{"compound": "MoTiP", "space_group": "Pmn21, No. 31", "system": "biaxial ε∥ = +1.2%, (001) plane", "method": "optB86b-vdW", "calculated band-gap energy [eV]": 0.00}
{"compound": "PtCo2Ir", "space_group": "I-4m2, No. 119", "system": "biaxial ε∥ = -1%, (100) plane", "method": "PBEsol", "calculated band-gap energy [eV]": 0.00}
{"compound": "cubic perovskite lead metastannate", "system": "8 GPa", "method": "GW (G₀W₀@PBE)", "calculated band-gap energy [eV]": 3.43, "measured": "PbSnO3 (Fd-3m) at ambient pressure: band gap 2.8 eV (powder, UV-vis diffuse reflectance)"}
{"compound": "CsHgSe", "space_group": "Cmcm", "method": "r2SCAN", "calculated band-gap energy [eV]": 0.00}
{"compound": "LaCrO3", "space_group": "Pnma", "system": "spins alternating (001) planes", "method": "HSE06", "calculated band-gap energy [eV]": 3.97, "measured": "LaCrO3 (orthorhombic, Pnma): optical gap 3.4 eV (optical measurement)"}
{"compound": "ThLi2N2", "space_group": "P-3, No. 147", "system": "6 GPa", "method": "HSE06+D4", "calculated band-gap energy [eV]": 3.19}
{"compound": "Ti3HfO8", "space_group": "C2/m, No. 12", "method": "r2SCANh", "calculated band-gap energy [eV]": 3.13}
{"compound": "Ga2ScYO6", "space_group": "P-3m1, No. 164", "system": "(10-10) in-plane biaxial strain of +3%, no out-of-plane cell relaxation", "method": "revTPSS", "calculated band-gap energy [eV]": 2.37}